Computed values

LC-ωPBE run on MgZn4S4Se (space group R3m), +3% biaxial strain in the (0001) plane finished: calculated minimum direct band gap = 7.503 eV
DD-RSH-CAM+SOC run on Mg2Cd2HgTe5 (space group R3m, no. 160), at 3 GPa finished: calculated minimum direct band gap = 1.549 eV
HSE06 run on K2NaInF6 (space group I4/m, no. 87) finished: calculated minimum direct band gap = 7.691 eV
LC-ωPBE run on ordered Ba0.5Sr0.5As (space group P-6m2, no. 187) finished: calculated minimum direct band gap = 5.742 eV
GW (G0W0 from r2SCAN) run on Li2Tl2STe3 (space group C2, no. 5), +0.5% biaxial strain parallel to (001) finished: calculated minimum direct band gap = 1.527 eV
HSE06 run on LuInGa2N4 (space group I-4, no. 82) finished: calculated minimum direct band gap = 2.756 eV
PBEsol run on Ga3BP4 (space group R3m), at 5 GPa finished: calculated minimum direct band gap = 0.816 eV
DD-PBE0 run on 2H-molybdenum ditelluride finished: calculated minimum direct band gap = 1.245 eV [measured: smallest direct gap = 1.06 eV (roughly, as the A exciton's energy, at an unstated temperature, by spectroscopic ellipsometry, on exfoliated multilayer flakes)]
DD-RSH-CAM run on Rb2ZnGeSe4 (space group I-42m, no. 121), -3% biaxial strain parallel to (100) finished: calculated minimum direct band gap = 3.711 eV
optPBE-vdW run on Sn3Pt2S8Se2 (space group P3m1) finished: calculated minimum direct band gap = 1.276 eV
HSE06+D3(BJ) run on HfNI (space group P4/nmm), on the lattice of ThNI finished: calculated minimum direct band gap = 1.968 eV
HSE06 run on CaSnF6 (space group P312), at 4 GPa finished: calculated minimum direct band gap = 8.174 eV
HSE06 run on PtTeO4 (space group I-4, no. 82) finished: calculated minimum direct band gap = 1.860 eV
r2SCAN run on Ga3P2Sb (space group Cm, no. 8) finished: calculated minimum direct band gap = 0.297 eV [measured: Ga3P2Sb (alloy, F-43m): band gap = 1.7 eV (film, spectroscopic ellipsometry)]
Hartree-Fock run on BaMg2As2 (space group I4/mmm, no. 139) finished: calculated minimum direct band gap = 6.945 eV
RS-DDH run on Zn3Al2O6 (space group R3m, no. 160) finished: calculated minimum direct band gap = 4.460 eV
HISS run on BeAl2Te3Se (space group P1), +3% uniaxial strain along [100] finished: calculated minimum direct band gap = 2.707 eV
mBJ run on PbGe4SiN8 (space group R3m, no. 160) finished: calculated minimum direct band gap = 1.914 eV
HSE06 run on KTaAs2 (space group I-42d), +0.8% biaxial strain in the (001) plane finished: calculated minimum direct band gap = 1.130 eV, E(ε) − E(0) = 0.438 meV/atom, mean biaxial stress (tension positive) = 0.257 GPa
SCAN0 run on cubic antiperovskite Ca3GeO (space group Pm-3m), +1.5% uniaxial strain along [001], other dimensions held finished: calculated minimum direct band gap = 1.304 eV, E(ε) − E(0) = 1.815 meV/atom, longitudinal stress in uniaxial tension (+) or compression (−) = 1.851 GPa [measured: unstrained Ca3GeO (Imma): band gap = 0.8 eV (powder, diffuse reflectance)]
PBEsol run on LaSe2 (space group Immm), +2.25% biaxial strain in the (010) plane finished: calculated minimum direct band gap = 1.139 eV
vdW-DF-C09 run on Rb2SiP2 (space group Ibam, no. 72) finished: calculated minimum direct band gap = 1.689 eV
HSE06 run on AgGaO2 (space group I-42d), +2.4% uniaxial strain along [110] finished: calculated minimum direct band gap = 1.802 eV, E(ε) − E(0) = 1.832 meV/atom, longitudinal stress in uniaxial tension (+) or compression (−) = 1.744 GPa [measured: unstrained AgGaO2 (Pna21): band gap = 2.19 eV (powder)]
M06-SX run on cadmium cyanamide (space group I-4m2, no. 119) finished: calculated minimum direct band gap = 4.500 eV
B3LYP run on ordered Si0.5Ge0.5 (space group P3m1, no. 156), at 1.5 GPa finished: calculated minimum direct band gap = 1.797 eV
r2SCAN0 run on Mg2ZnN2 (space group I4/mmm, no. 139), -3.6% (100) biaxial strain, out-of-plane dimension fixed finished: calculated minimum direct band gap = 2.079 eV
r2SCAN run on Cs3RbTe2 (space group P-4m2), on the lattice of Cs3RbSe2 finished: calculated minimum direct band gap = 2.442 eV
r2SCAN+D3(BJ) run on YHBr2 (space group P63/mmc, no. 194), -2.4% biaxial strain parallel to (0001) finished: calculated minimum direct band gap = 4.194 eV
HSE06 run on KNaSe6At2 (space group R3, no. 146) finished: calculated minimum direct band gap = 1.994 eV
HSE06 run on InGa3Al2N6 (space group P3m1, no. 156) finished: calculated minimum direct band gap = 2.297 eV
HSE06 run on ordered Rb0.8K0.2H (space group R-3m, no. 166) finished: calculated minimum direct band gap = 3.977 eV
optB88-vdW run on AlB2N3 (space group Cmc21, no. 36), at 8 GPa finished: calculated minimum direct band gap = 4.716 eV